Simulation summary

[PBE+U] GdZn₃As₃ in Pnma: highest spin magnetic moment among all atomic sites = 6.890 μB
[BLYP] NiAs-type CrTe in P63/mmc, -3% biaxial strain in the (0001) plane: total magnetic moment per atom = 2.0 μB/atom; vs observed: unstrained CrTe (P63/mmc): saturation moment per atom = 1.25 μB (0 K)
[HSE06@PBE] GaPO4 in C2221: computed energy gap = 6.3 eV; vs observed: GaPO4 (P3121): band gap = 7.1 eV
[SCAN] Cu2InAlS4 in I-4, +2% biaxial strain in the (001) plane: computed smallest direct gap = 0.899 eV
[PET-OMat-S+D3(BJ) (machine-learned potential)] SbSeS in C2/m: bulk modulus K = 36 GPa
[rigid-ion Morse (force field)] cubic barium stannate in Pm3̄m: bulk modulus K = 154 GPa; vs observed: bulk modulus = 145.87 GPa (ceramic, 298 K, 95% dense, derived from measured E and G)
[SCAN] cubic Laves phase CaIr₂: electronic DOS in a window of about ±0.2 eV centered on the Fermi energy = 1.014 states/eV per atom
[PBE+D3(BJ)] Al₂SeS in P6̄m2, ordering with P6̄m2 symmetry, 0% of pairs unlike: average volume per atom = 23 Å³ per atom
[rev-vdW-DF2] WO3 in P4/nmm: energy difference ΔE with respect to the P6/mmm phase = -32.54 meV per atom
[EAM (force field)] Co₃Fe in P3̄m1: lowest zone-center optical phonon frequency (negative if imaginary) = 84.49 cm⁻¹
[PET-MAD-S 1.6 (machine-learned potential)] Pt₂Hg₃Sn in R3m: bulk modulus K = 91 GPa
[PBEsol] TaNbMn2Ru4 in R-3m, -3% biaxial strain in the (0001) plane: electronic DOS in a window of about ±0.2 eV centered on the Fermi energy = 0.749 states/eV per atom, spin polarization around the Fermi energy = 68.48 %, highest spin magnetic moment among all atomic sites = 3.389 μB
[LDA (VWN)] PbGeSe3 in R3m, on the lattice of PbSiSe3: electronic DOS in a window of about ±0.2 eV centered on the Fermi energy = 0.328 states/eV per atom
[PBE] nickel monosilicide in Pmmn: average volume per atom = 12 Å³ per atom; vs observed: NiSi (Pnma): volume = 12.09 Å³/atom (diffraction)
[PBE] CdHgAsF in R3m: mass density = 6.295 g/cm³, avg. NN distance rNN = 2.418 angstrom, lattice constant a = 4.486 angstrom, lattice parameter c = 18.48 angstrom, mean F-site bond distance (CN = 4) = 2.627 angstrom
[r2SCAN] CeCdCuO4 in I4mm, +1.5% uniaxial strain along [110]: electronic DOS in a window of about ±0.2 eV centered on the Fermi energy = 0.123 states/eV per atom, strain-induced change in total energy = 2.293 meV per atom, tension-positive uniaxial stress = 4.151 GPa
[MACE-MPA-0 (machine-learned potential)] Bi₂TiAlO₆ in R3 (remark: without LO-TO splitting): highest-frequency Γ mode without LO–TO splitting = 594 cm⁻¹
[MACE-MPA-0 (machine-learned potential)] CaZnO₂ in R3m: bulk modulus K = 88 GPa
[revPBE+D3(BJ)] In₂Al₃P₂As₃ in Imm2, at the lattice parameters of Ga₂Al₃P₂As₃ (remark: doubtful): electron effective mass m* = 0.32 m_0
[PBE] IrCu in P6̄m2, +1.5% (0001) biaxial strain: average volume per atom = 14 Å³ per atom
[PBEsol] TiSnSe₄, 2D form, +1.5% in-plane biaxial strain: vacuum work function = 5.9 eV
[PBE+D3(BJ)] Cd2ZnS2Se in P3m1: computed energy gap = 0.7 eV
[BLYP] γ-silicon nitride in Fd3̄m, -0.8% (110) biaxial strain (remark: doubtful): direction-averaged hole mass mh (harmonic mean) = 0.690 m_0
[GW (G₀W₀@PBE)] Na₂LaYO₄ in C2/m, -3% [100] uniaxial strain: computed smallest direct gap = 5.845 eV